Computed values

Calculations on the point defect Se_Cl in bismuth tellurium chloride (BiTeCl) [P6_3mc] (1 in 8) with PBE+D3(BJ) (remark: doubtful: the moment doesn't fit the electron count, so bands are partly filled on this k-mesh) yield a total magnetization of the cell of 0.886 Bohr magnetons and a maximum local spin moment of 0.199 Bohr magnetons.
With PET-MAD-S 1.6 (machine-learned potential), we obtain for Ta3CN2 [Amm2] a ΔHf of -1.0 eV per atom.
Calculations on ScH2Cl [P6/mmm] with WC yield a density of states within about 0.2 eV of the Fermi energy of 0.089 states/eV per atom.
With Stillinger-Weber (force field), we obtain for ordered Cd0.125Hg0.125Zn0.75Se [Cm] a mean atomic volume of 24 Å3/atom.
With PBEsol, we obtain for the point defect S_P in Al4N3P [P3m1] (1 in 4) a density of states within about 0.4 eV of the Fermi energy of 0.115 states/eV per atom.
Experiment gives bulk MgSe (zinc blende, F-43m) a band gap of 4.05 eV (300 K). With LAK, we obtain for the rock-salt magnesium selenide (1 1 0) surface [Fm-3m] (11.7 Å film) a theoretical minimum vertical band gap of 1.858 eV.
With PET-OMat-S (machine-learned potential), we obtain for the (0 0 1) face of manganese ditelluride (MnTe2) [Pa-3] (10.1 Å film) a surface energy per unit area of 0.5 J m-2.
Calculations on the point defect Mo_Nb (q = 0) (site 2 of 2) in NbMoN2 [P3m1] (32-atom cell) with optB88-vdW yield a density of states within about 0.4 eV of the Fermi energy of 0.335 states/eV per atom.
With PBE, we obtain for the TiCrAlC (10-10) surface [P-3m1] (7.7 Å film) (remark: doubtful) a WF of 3.9 eV.
Calculations on the CsCl-type BeCo (1 1 0) surface (5.5 Å film) with PBEsol (remark: doubtful: it includes the strain energy of another functional's geometry) yield a surface energy per unit area of 3.5 J m-2.
In experiments on LaAlO3 (Pm-3m), the volume is 11.08 Å³/atom (diffraction). With PBEsol, we obtain for cubic lanthanum aluminium oxide a mean atomic volume of 11 Å3/atom.
With PBE, we obtain for the antifluorite dilithium telluride (3 1 1) surface (11.8 Å film) a surface energy per unit area of 0.5 J m-2.